First-principles data

DFT-PBEsol predicts that orthorhombic potassium niobate (+1.12% shear, axes [001] and [100]) (remark: without LO-TO splitting) has a maximum zone-center phonon frequency (no LO-TO splitting) of 579 1/cm. Experimentally, unstrained KNbO3 (orthorhombic perovskite, Amm2) has a highest zone-centre phonon of 602 cm⁻¹ (ceramic, 300 K, Raman scattering).